| compound | symmetry | method | volume [Å³/atom] | expt. |
|---|---|---|---|---|
| NbVMo3 | Cmcm | r2SCAN | 15.5 | - |
| Mn₂TlLiBr₆ | C2/c | r2SCAN+U+rVV10 | 31.6 | - |
| Zn₃Pd₂Hf | P6/mmm | r2SCAN | 15.7 | - |
| AcCe₅N₆ | C2/m | r2SCAN | 17.1 | - |
| Au₅Pd₅La₂ | Pmmm | r2SCAN | 19.6 | - |
| AgEu₂Si₃ | Fddd | r2SCAN | 22.2 | volume 22.85 Å³/atom (diffraction) |
| AlRu₅Mg₂P₂ | P4/mbm | r2SCAN | 14.2 | - |
| PtIr₄Rh₅ | P4/mmm | r2SCAN | 14.1 | - |
| GaZn₆Cu | P4/mmm | r2SCAN | 14.1 | - |
| C₄₀H₂₈CuN₂O₆ | P-1 | r2SCAN+rVV10 | 9.5 | - |
| ordered LiInSe₁.₅S₀.₅ | C2 | r2SCAN+rVV10 | 24.9 | - |
| TaPd2Pt | I-4m2 | r2SCAN | 15.3 | - |
| CuBO₄H₄Cl | P4/n | r2SCAN+U | 9.7 | volume 9.67 Å³/atom (diffraction) |
| SnLa₂ | Pnma | r2SCAN | 32.6 | - |
| Ru₂FeTa₃ | Cmmm | r2SCAN | 15.3 | - |
| Sc6SbAs2Te3 | C2/m | r2SCAN | 23.8 | - |
| Ga₃Y₃Ge₂ | Cmcm | r2SCAN | 21.5 | - |
| Hg₂CuTeO₆ | C2/m | r2SCAN | 12.5 | - |
| Pb₃CuHf₅ | P6₃/mcm | r2SCAN | 21.1 | - |
| Al₄PtLaGe₂ | R-3m | r2SCAN | 20.5 | - |
| LaCu5Si3 | Cmcm | r2SCAN | 15.2 | - |
| AgPt₈ | P-31m | r2SCAN | 15.4 | - |
| CH₆O₈P₂Pu | P2₁/c | r2SCAN+rVV10 | 9.7 | volume 9.93 Å³/atom (100 K, diffraction) |
| YAuSnS3 | Cmcm | r2SCAN | 24.4 | - |